DFT results

| Compound | Space group | System | observed | Functional | Remark | Result |
|---|---|---|---|---|---|---|
| tetragonal HfTiCu$_{2}$Ge$_{2}$ | I4mm | +2.4% biaxial strain in the (110) plane | - | PBEsol | doubtful | energy relative to the unstrained cell 17.73 meV/atom |
| monoclinic MgPbGe$_{2}$N$_{4}$ | Cm | - | - | PBE+D3 | - | volume 14.4 Å³/atom |
| orthorhombic BaI2 | Pnma | +4.5% biaxial strain in the (001) plane | unstrained BaI2 (Pnma): volume 42.18 Å³/atom (diffraction) | PBE | - | volume 46.8 Å³/atom |
| TaVC2 | P4/mmm | - | - | PET-OMat-S (machine-learned potential) | - | volume 10.3 Å³/atom |
| antifluorite beryllium carbide | - | -1.5% uniaxial strain along [111] | - | TPSS | - | hole mass (harmonic mean over directions) 0.314 m_e |
| tetragonal Sc$_{2}$O$_{2}$Se | I4/mmm | - | - | GW (G₀W₀@PBE) | - | theoretical band gap 2.59 eV |
| rhombohedral ordered Sc$_{0.5}$In$_{0.5}$N | R$\bar{3}$m | +2.4% biaxial strain in the (0001) plane, other dimensions held | - | PBEsol | - | mean distance to the nearest neighbour 2.301 Å; shortest distance from N to its first shell of neighbours 2.281 Å; longest distance from N to its first shell of neighbours 2.359 Å |
| trigonal ordered Sn$_{0.25}$Ge$_{0.75}$ | P3m1 | +0.5% uniaxial strain along [0001] | - | LDA | - | lattice constant a 4.094 Å; lattice constant c 13.78 Å; density 5.589 g/cm³; mean distance to the nearest neighbour 2.506 Å; shortest distance from Ge to its first shell of neighbours 2.445 Å; longest distance from Ge to its first shell of neighbours 2.630 Å |